First-principles data

TiC (P63/mmc), +2% biaxial strain in the (10-10) plane by DFT-PBE -> near-Fermi-level density of states (DOS, window half-width ≈ 0.2 eV) 0.116 states/eV per atom
monoclinic S (C2/m) by DFT (LDA) -> near-Fermi-level density of states (DOS, window half-width ≈ 0.2 eV) 0.178 states/eV per atom, average Fermi velocity 5.944 10⁵ m/s, structural energy difference relative to the P3221 form 302.4 meV atom⁻¹
tetragonal Sr2TiBiO6 (P4/mmm) by DFT (LDA) -> near-Fermi-level density of states (DOS, window half-width ≈ 0.2 eV) 0.096 states/eV per atom
Ru by DFT-PBEsol -> near-Fermi-level density of states (DOS, window half-width ≈ 0.2 eV) 0.791 states/eV per atom, average Fermi velocity 6.590 10⁵ m/s
hexagonal close-packed Ag by DFT-r2SCAN -> near-Fermi-level density of states (DOS, window half-width ≈ 0.2 eV) 0.277 states/eV per atom, average Fermi velocity 13.75 10⁵ m/s
orthorhombic Sc2Ta2GaAs (F222), biaxially strained by -0.8% in the (010) plane by DFT-PBE (remark: doubtful) -> near-Fermi-level density of states (DOS, window half-width ≈ 0.2 eV) 0.376 states/eV per atom
orthorhombic BaIn2Al2 (Imm2), biaxially strained by +1.2% in the (001) plane by DFT-PBEsol -> near-Fermi-level density of states (DOS, window half-width ≈ 0.2 eV) 0.290 states/eV per atom, E(ε) − E(0) 1.902 meV atom⁻¹, half-trace of the in-plane stress tensor (compression negative) 0.978 GPa
trigonal TiTaNb2N4 (P3m1), biaxially strained by -1.5% in the (0001) plane by DFT (LDA) -> near-Fermi-level density of states (DOS, window half-width ≈ 0.2 eV) 0.247 states/eV per atom
hexagonal NbSi2, +3% [1-100] uniaxial strain, lateral dimensions fixed by DFT-r2SCAN -> near-Fermi-level density of states (DOS, window half-width ≈ 0.2 eV) 0.354 states/eV per atom
bcc Na by DFT-PBE -> near-Fermi-level density of states (DOS, window half-width ≈ 0.2 eV) 0.461 states/eV per atom, average Fermi velocity 10.74 10⁵ m/s, direction-averaged Drude plasma frequency 5.977 eV, mean ρ0 × λ over crystal directions 14.25 10⁻¹⁶ Ω m²; vs measured: plasma energy = 5.7 eV (by fitting optical data)
orthorhombic TiNbSi4 (F222), ε_[001] = -1.5%, uniaxial by DFT-PBEsol -> near-Fermi-level density of states (DOS, window half-width ≈ 0.2 eV) 0.244 states/eV per atom, tension-positive uniaxial stress -6.742 GPa
hexagonal CoNbS4 (P-6m2) by DFT-r2SCAN -> near-Fermi-level density of states (DOS, window half-width ≈ 0.2 eV) 0.720 states/eV per atom
orthorhombic TiVSi2 (Pmmm), shear strain of +1.2% between the [100] and [010] directions by DFT-PBEsol -> near-Fermi-level density of states (DOS, window half-width ≈ 0.2 eV) 0.709 states/eV per atom, average Fermi velocity 3.788 10⁵ m/s
SnPtS2Te2 (P2/m), +1.5% biaxial strain in the (001) plane by DFT-PBEsol -> near-Fermi-level density of states (DOS, window half-width ≈ 0.2 eV) 0.224 states/eV per atom, E(ε) − E(0) 2.218 meV atom⁻¹, half-trace of the in-plane stress tensor (compression negative) 1.092 GPa
Li4NbO4 (I4/m), +0.5% biaxial strain in the (001) plane by DFT-PBEsol (remark: doubtful: the k-mesh, or the interpolation on it, may be too coarse) -> near-Fermi-level density of states (DOS, window half-width ≈ 0.2 eV) 0.030 states/eV per atom
rhombohedral CuAl4 (R-3m) by BLYP -> near-Fermi-level density of states (DOS, window half-width ≈ 0.2 eV) 0.396 states/eV per atom
tetragonal FePt2Ni (P4/mmm), shear strain of +0.75% between the [100] and [001] directions by DFT (LDA) -> near-Fermi-level density of states (DOS, window half-width ≈ 0.2 eV) 0.937 states/eV per atom, average Fermi velocity 3.317 10⁵ m/s, spin polarisation near the Fermi level -52.56 %, highest spin moment of any atom 2.991 μ_B, E(ε) − E(0) 0.296 meV atom⁻¹, shear stress component 0.967 GPa
monoclinic TiMoSi2 (P21/m), ε_[001] = -2.4%, uniaxial by DFT-PBEsol -> near-Fermi-level density of states (DOS, window half-width ≈ 0.2 eV) 0.461 states/eV per atom, E(ε) − E(0) 5.072 meV atom⁻¹, tension-positive uniaxial stress -4.901 GPa
triclinic AlCu (P-1), ε_[001] = +2%, uniaxial by DFT-r2SCAN -> near-Fermi-level density of states (DOS, window half-width ≈ 0.2 eV) 0.207 states/eV per atom, E(ε) − E(0) 3.464 meV atom⁻¹, tension-positive uniaxial stress 3.949 GPa
2H-TaS2 (P63/mmc), at 3 GPa by PBE+rVV10L -> near-Fermi-level density of states (DOS, window half-width ≈ 0.2 eV) 0.749 states/eV per atom
orthorhombic FeNi7 (Cmmm) by DFT-PBEsol -> near-Fermi-level density of states (DOS, window half-width ≈ 0.2 eV) 1.262 states/eV per atom, spin polarisation near the Fermi level -72.75 %, highest spin moment of any atom 2.741 μ_B
orthorhombic ordered Ta0.25Nb0.75As0.5P0.5 (Pmm2) by r2SCAN+rVV10 -> near-Fermi-level density of states (DOS, window half-width ≈ 0.2 eV) 0.155 states/eV per atom
β-Nb2N (P-31m) by optB88-vdW -> near-Fermi-level density of states (DOS, window half-width ≈ 0.2 eV) 0.391 states/eV per atom
hexagonal La2MoN2O2 (P-6m2), 6 GPa by DFT-PBEsol -> near-Fermi-level density of states (DOS, window half-width ≈ 0.2 eV) 0.317 states/eV per atom, highest spin moment of any atom 0.754 μ_B